Calculated properties

IrPtSi$_{2}$ (space group P2$_{1}$/m) was studied in DFT-LDA, where its volume equals 14.3 Å³/atom. Within DFT (PBE), MgCo$_{2}$Sn$_{2}$S$_{2}$ (space group C2/m) (under biaxial strain of -4.5% in the (001) plane) is found to have a volume of 16.9 Å³/atom. Within MACE-MPA-0 (machine-learned potential), Co$_{2}$Ir$_{2}$NiCu$_{3}$ (space group P1) (under biaxial strain of +1.6% in the (001) plane) is found to have a volume of 12.6 Å³/atom. 3R-MoSe$_{2}$ (under biaxial strain of -0.5% in the (0001) plane) was studied in GFN1-xTB (tight binding) (remark: doubtful: it relaxed to a cell whose proportions differ from the given one's by over 8%), where its volume equals 20.0 Å³/atom. Within DFT (PBEsol), Ga3AlN4 (space group Cm) is found to have a volume of 11.2 Å³/atom. Within DFT-LDA, W$_{2}$MoVS$_{8}$ (space group Pmm2) is found to have a volume of 16.6 Å³/atom. Within PET-OMat-S (machine-learned potential), BaTaO$_{3}$ (space group Pm$\bar{3}$m) is found to have a volume of 14.1 Å³/atom. MgAl2O4 (space group Imma) was studied in DFT (PBEsol), where its volume equals 9.3 Å³/atom. In experiments on MgAl2O4 (Fd-3m), the volume is 9.42 Å³/atom (diffraction). ZrRu3C (space group Pm-3m) (at 2 GPa) was studied in PBE+rVV10L, where its volume equals 13.5 Å³/atom. Within DFT (PBEsol), Y$_{2}$CH$_{2}$ (space group I$\bar{4}$m2) is found to have a volume of 21.0 Å³/atom. Within PET-OMAD-S (machine-learned potential), YScAl2N4 (space group Pmm2) (-2.25% biaxial strain in the (100) plane) is found to have a volume of 10.3 Å³/atom. Within SevenNet-0 (machine-learned potential), Y$_{3}$Ir$_{2}$Ga$_{2}$Sb$_{2}$ (space group C2/m) is found to have a volume of 21.4 Å³/atom. HfVO$_{4}$ (space group P$\bar{4}$m2) was studied in DFT-LDA, where its volume equals 9.7 Å³/atom. hcp Re (space group P6$_{3}$/mmc) (+1.6% axial strain in the [1$\bar{1}$00] direction) was studied in PET-OMat-S (machine-learned potential), where its volume equals 15.1 Å³/atom. Experiment gives unstrained Re (P63/mmc) a volume of 14.71 Å³/atom (diffraction). HfMoN$_{2}$ (space group P$\bar{3}$m1) (under biaxial strain of +1% in the (0001) plane) was studied in PET-OMat-S (machine-learned potential), where its volume equals 11.2 Å³/atom. ZrN (space group P63/mmc) was studied in LAK, where its volume equals 12.9 Å³/atom. Experimentally, ZrN (Fm-3m) has a volume of 11.99 Å³/atom (diffraction).